{"compound": "rhombohedral AlGa₃PAs₃", "space_group": "R3m", "system": "-2.4% biaxial strain in the (11-20) plane", "method": "DD-r2SCANH", "computed band gap [eV]": 1.78}
{"compound": "monoclinic Cr₅Mo", "space_group": "C2/m", "method": "r2SCAN meta-GGA", "E_f [eV/atom]": 0.28}
{"compound": "triclinic GaSc₄B₃O₁₂", "space_group": "P-1", "method": "HSE06 hybrid DFT", "computed band gap [eV]": 5.17}
{"compound": "tetragonal ZrTe (zirconium monotelluride)", "space_group": "P4/nmm", "method": "HSE06 hybrid DFT", "volume per atom [Å^3/atom]": 25.3, "experimental value": "ZrTe (P-6m2): volume 23.63 Å³/atom (diffraction)"}
{"compound": "TaP", "space_group": "I41md", "system": "-1.2% uniaxial strain along [001]", "method": "DFT (PBEsol)", "frequency of the lowest Γ-point optical mode (negative values denote imaginary frequencies) [1/cm]": 145.3}
{"compound": "Sc2Se2Te", "space_group": "Immm", "method": "r2SCAN meta-GGA", "volume per atom [Å^3/atom]": 27.1}
{"compound": "Cr5Pb", "space_group": "Cmmm", "method": "DFT (PBEsol)", "remark": "doubtful", "bulk modulus [GPa]": 153}
{"compound": "trigonal Pd₂ZrO₆", "space_group": "P-31m", "system": "-0.5% uniaxial strain along [1-100]", "method": "HSE06 hybrid DFT", "computed direct band gap [eV]": 2.763}
{"compound": "TlNaTeBr4Cl2", "space_group": "C2", "method": "DFT (PBEsol)", "E_f [eV/atom]": -0.92}
{"compound": "YGeBi", "space_group": "Cmcm", "method": "r2SCAN-L", "DOS within ~0.2 eV of E_F [states/eV per atom]": 0.350}
{"compound": "γ′-AlPt₃", "system": "+1.6% biaxial strain in the (110) plane", "method": "r2SCAN+SOC", "DOS within ~0.2 eV of E_F [states/eV per atom]": 0.626, "Fermi-surface average of v_F [10⁵ m/s]": 3.603, "E_strained − E_unstrained [meV per atom]": 9.577, "mean in-plane stress (negative in compression) [GPa]": 6.424}
{"compound": "trigonal Ru₃Ag₂Co₃", "space_group": "P3m1", "method": "HSE06 hybrid DFT", "remark": "not the ground state; doubtful", "E_f [eV/atom]": 0.22}